DFT (PBEsol) run on MgLaAgP2 (space group P3m1) finished: CBM effective mass = 0.48 m_e
DFT (PBEsol) run on Ni2Ga2Al (space group P-3m1), +1% biaxial strain in the (0001) plane (remark: without LO-TO splitting) finished: highest phonon wavenumber at q = 0 (without LO–TO splitting) = 346 cm⁻¹
r2SCAN meta-GGA run on Zn2Ga2O5 (space group R3m) finished: CBM effective mass = 0.23 m_e
MACE-MPA-0+D3(BJ) (machine-learned potential) run on TlAlPAs (space group R3m) (remark: without LO-TO splitting) finished: highest phonon wavenumber at q = 0 (without LO–TO splitting) = 410 cm⁻¹
B3PW91 run on Cs2B2ZrO6 (space group R-3m) (remark: doubtful: it relaxed to a cell whose proportions differ from the given one's by over 8%) finished: calculated direct band gap = 5.085 eV
DFT (PBEsol) run on HfPd (space group Cmcm) (remark: without LO-TO splitting) finished: highest phonon wavenumber at q = 0 (without LO–TO splitting) = 180 cm⁻¹
DFT (PBEsol) run on PdCu2 (space group C2/m), under 2 GPa pressure finished: lowest optical-branch frequency at the BZ center (negative for an imaginary mode) = 113.0 cm⁻¹
r2SCAN meta-GGA run on Rh3AsP (space group I2_12_12_1) finished: maximum distance from P to its first-shell neighbors = 2.497 Å
mBEEF run on NiSnTe2 (space group R-3m) (remark: doubtful: it includes the strain energy of another functional's geometry) finished: formation energy per atom = -0.11 eV atom⁻¹
r2SCAN meta-GGA run on In3PSb2 (space group Imm2) finished: formation energy per atom = -0.26 eV atom⁻¹
PET-OMAD-S (machine-learned potential) run on Ca2Rh2Hg (space group Immm) finished: lowest optical-branch frequency at the BZ center (negative for an imaginary mode) = 67.45 cm⁻¹
r2SCAN meta-GGA run on ordered InGa0.5Al0.5Sb0.5As2.5 (space group Cm), under uniaxial strain of +4.5% in the [001] direction (remark: without LO-TO splitting) finished: highest phonon wavenumber at q = 0 (without LO–TO splitting) = 346 cm⁻¹
MACE-MPA-0 (machine-learned potential) run on LaRhAsO (space group P4/nmm) (remark: without LO-TO splitting) finished: highest phonon wavenumber at q = 0 (without LO–TO splitting) = 403 cm⁻¹
r2SCAN meta-GGA run on Mo2Ga (space group I4/mmm) finished: average volume per atom = 15.3 Å³ per atom
AM05 run on Sr2NaLaIr (space group P4/mmm) finished: average volume per atom = 39.3 Å³ per atom
DFT (PBEsol) run on kesterite copper zinc tin selenide, -2% equibiaxial strain in (001) finished: energy difference ΔE with respect to the unstrained lattice = 4.229 meV per atom, average of the two in-plane principal stresses (tension taken as positive) = -1.525 GPa
GAM run on KAg3ZrSe4 (space group P-43m) finished: lowest optical-branch frequency at the BZ center (negative for an imaginary mode) = 33.13 cm⁻¹, average high-frequency dielectric constant = 4.760, mean long-wavelength refractive index = 2.182, double refraction (n_e − n_o) = 0.000
HSE06 hybrid DFT run on RhIn2 (space group Cmc21) finished: density of states within about 0.2 eV of the Fermi energy = 0.277 states/eV per atom, modulus of rigidity (Hill average) = 34.92 GPa, Hill Young's modulus E_H = 93.44 GPa, Poisson's ratio (Voigt–Reuss–Hill average) = 0.338, longitudinal sound velocity v_l (polycrystalline) = 4.128 km s⁻¹, speed of sound (shear waves, polycrystal) = 2.042 km s⁻¹
MACE-MPA-0 (machine-learned potential) run on Fe2AlSi (space group P4/mmm), -1.2% equibiaxial strain in (100) (remark: without LO-TO splitting) finished: highest phonon wavenumber at q = 0 (without LO–TO splitting) = 355 cm⁻¹
r2SCAN meta-GGA run on Ti3MoCuNi (space group I4/mmm) finished: average volume per atom = 14.5 Å³ per atom
SevenNet-0 (machine-learned potential) run on Y6Ag3AuIn2 (space group I4mm) finished: modulus of rigidity (Hill average) = 11.04 GPa, Hill Young's modulus E_H = 31.35 GPa, maximum zone-centre vibrational frequency of the computational cell = 139.2 cm⁻¹, formation energy referenced to the P4/mmm phases of Y3Ag2In and Y3Au2In = 1.135 meV per atom, Poisson's ratio (Voigt–Reuss–Hill average) = 0.420, longitudinal sound velocity v_l (polycrystalline) = 3.364 km s⁻¹
DFT-LDA run on chalcopyrite CuGaS2 (space group I-42d) finished: formation energy per atom = -0.75 eV atom⁻¹
DFT (PBEsol) run on TaCo3S4 (space group P-43m) (remark: not the ground state; doubtful: the run may have ended in a false, metastable or unconverged electronic or spin state; without LO-TO splitting) finished: highest phonon wavenumber at q = 0 (without LO–TO splitting) = 407 cm⁻¹
LAK run on Zr2Se (space group P6_3/mmc) finished: density of states within about 0.2 eV of the Fermi energy = 0.515 states/eV per atom
DFT (PBEsol) run on ordered CaZn0.25Hg0.75As (space group P1) finished: calculated VBM–CBM gap = 0.26 eV
DFT (PBEsol) run on 10H-SiC (space group P3m1), +1% uniaxial strain along [0001] (remark: without LO-TO splitting) finished: highest phonon wavenumber at q = 0 (without LO–TO splitting) = 927 cm⁻¹ [experiment: unstrained SiC (3-layer polytype, F-43m): highest zone-centre phonon = 795 cm⁻¹ (Raman)]
r2SCAN meta-GGA run on B2PAs (space group Pmc21), +1.2% biaxial strain in the (001) plane finished: average volume per atom = 12.9 Å³ per atom
HSE06 hybrid DFT run on NaBaSeF (space group P4/nmm) finished: calculated direct band gap = 3.796 eV
mBEEF run on La2CSe (space group P6_3/mmc) finished: average volume per atom = 24.8 Å³ per atom
optB88-vdW run on LiAg2Al3O6 (space group C2/m) finished: calculated VBM–CBM gap = 2.15 eV
DFT (PBEsol) run on ordered K0.75Rb0.25SrBi (space group I4mm) finished: bulk modulus B = 15 GPa
PET-MAD-S 1.6 (machine-learned potential) run on Be2CdSSe2 (space group Cmc2_1) finished: modulus of rigidity (Hill average) = 37.64 GPa, Hill Young's modulus E_H = 95.91 GPa, Poisson's ratio (Voigt–Reuss–Hill average) = 0.274, longitudinal sound velocity v_l (polycrystalline) = 5.134 km s⁻¹, speed of sound (shear waves, polycrystal) = 2.864 km s⁻¹, Debye characteristic temperature from elastic data = 353.8 K